Simulation summary

Crystal & Space group & Case & Method & Remark & Result & measured \\
\hline
beta-Si$_3$N$_4$ & - & uniaxial [1$\bar{1}$00] strain of +3.6% & revPBE & - & computed VBM–CBM gap 4.35 eV & unstrained Si3N4 (amorphous): band gap 5.0 eV (approximate value) \\
PbNbAsO6 & P312 & - & DFT-PBE & - & computed E$_g$^dir 1.256 eV & - \\
ZrSnS$_3$Se & P3m1 & - & PBE+rVV10L & doubtful: it includes the strain energy of another functional's geometry & ΔH$_f$ -0.97 eV atom⁻¹ & - \\
PbHfCO & P3m1 & - & rev-vdW-DF2 & - & cell volume per atom 18.6 A^3/atom & - \\
InAgO & Pma2 & +0.8% uniaxial strain along [010] & rev-vdW-DF2 & - & a 6.879 Å; length of lattice vector b 4.051 Å; lattice constant c 8.234 Å; D$_{calc}$ 6.910 g/cc; average nearest-neighbor distance 2.150 Å; shortest In–neighbor distance in the first coordination shell 2.163 Å & - \\
cobalt platinum silicide (Co$_2$Pt$_3$Si$_{10}$) & I4/mmm & under biaxial strain of -2.4% in the (001) plane & SevenNet-l3i5 (machine-learned potential) & - & cell volume per atom 14.4 A^3/atom & - \\
CoNi3Si4 & Pm & at 8 GPa & DFT-PBE & - & longest Si–neighbour distance in the first coordination sphere 2.626 Å; volume strain ε$_V$ -4.200 % & - \\
indium gallium aluminum arsenide (In$_2$GaAlAs$_4$) & Cm & - & revTPSS & - & computed E$_g$^dir 0.349 eV & - \\
NbW3C2N2 & Pmm2 & +1% biaxial strain in the (001) plane & PET-OMat-S (machine-learned potential) & - & cell volume per atom 10.8 A^3/atom & - \\
In$_2$B$_3$N$_5$ & C2 & - & PET-MAD-S 1.6 (machine-learned potential) & - & B$_0$ 206 GPa & - \\
W$_7$Nb intermetallic & P$\bar{4}$m2 & - & DFT-PBEsol & - & cell volume per atom 16.1 A^3/atom & - \\
chalcopyrite CuInSe2 & I-42d & -0.5% biaxial strain in the (110) plane & PET-OMAD-S (machine-learned potential) & - & cell volume per atom 24.0 A^3/atom & unstrained CuInSe2 (I-42d): volume 24.26 Å³/atom (diffraction) \\
barium tin oxide (BaSnO$_2$) & P4mm & cell parameters taken from PbSnO$_2$ & HSE06@PBE & - & computed VBM–CBM gap 1.88 eV & - \\
27R-SiC & R3m & - & Vashishta (force field) & - & cell volume per atom 10.3 A^3/atom & volume 10.34 Å³/atom (27-layer polytype, diffraction) \\
platinum cobalt silicide (PtCoSi) & P3m1 & - & MACE-MPA-0 (machine-learned potential) & - & lowest ω$_{opt}$(Γ) (< 0 if imaginary) 97.54 cm-1 & - \\
copper tin oxide (CuSnO$_2$) & I4mm & - & PBE+D3(BJ) & doubtful & net magnetization 0.05 μB/atom & - \\
zirconium tungsten nitride (ZrWN$_2$) & R$\bar{3}$m & 10 GPa & CHGNet 0.3.0 (machine-learned potential) & - & cell volume per atom 10.9 A^3/atom & - \\
barium calcium ruthenium oxide (BaCaRu$_2$O$_6$) & I$\bar{4}$2m & cell parameters taken from SrCaRu$_2$O$_6$ & optB88-vdW & - & density of electronic states g(E) within roughly 0.2 eV on either side of the Fermi level 0.538 states/eV per atom; spin polarization near the Fermi level -19.06 %; max. atomic spin moment m$_s$ 1.132 μB & - \\
NiAs-type NiTe & P63/mmc & - & DFT (LDA) & - & cell volume per atom 17.5 A^3/atom & volume 18.15 Å³/atom (diffraction) \\
cesium manganese chloride (Cs$_2$MnCl$_6$) & Fm$\bar{3}$m & - & MACE-MPA-0 (machine-learned potential) & - & cell volume per atom 32.8 A^3/atom & - \\
Ti & Fm$\bar{3}$m & - & CHGNet 0.3.0 (machine-learned potential) & - & G$_{VRH}$ 6.06 GPa; E$_{VRH}$ 17.76 GPa; energy with respect to the hexagonal close-packed structure -1.16 meV per atom; ν$_{VRH}$ 0.465; polycrystalline longitudinal elastic wave velocity v$_l$ 4.485 km/s; transverse acoustic velocity v$_T$ in polycrystalline form 1.153 km/s & Ti (P63/mmc): shear modulus 44.8 GPa (polycrystal, 298 K), Young's modulus 110 GPa (approximate), Poisson's ratio 0.32 (298 K), longitudinal speed of sound 6000 m/s (293 K), transverse speed of sound 3.12 km/s (at room temperature) \\
gallium iron oxide (GaFe$_3$O$_6$) & R3 & - & DFT-PBE & doubtful & hole effective mass (harmonic mean over directions) 1.649 m_e & - \\
LiSiNO & Pca2$_1$ & - & DFT-PBEsol & - & cell volume per atom 9.8 A^3/atom & - \\
Ga5Sb4Bi & I-4m2 & - & PET-OMAD-S (machine-learned potential) & - & elastic stiffness constant C$_{44}$ 32.05 GPa & - \\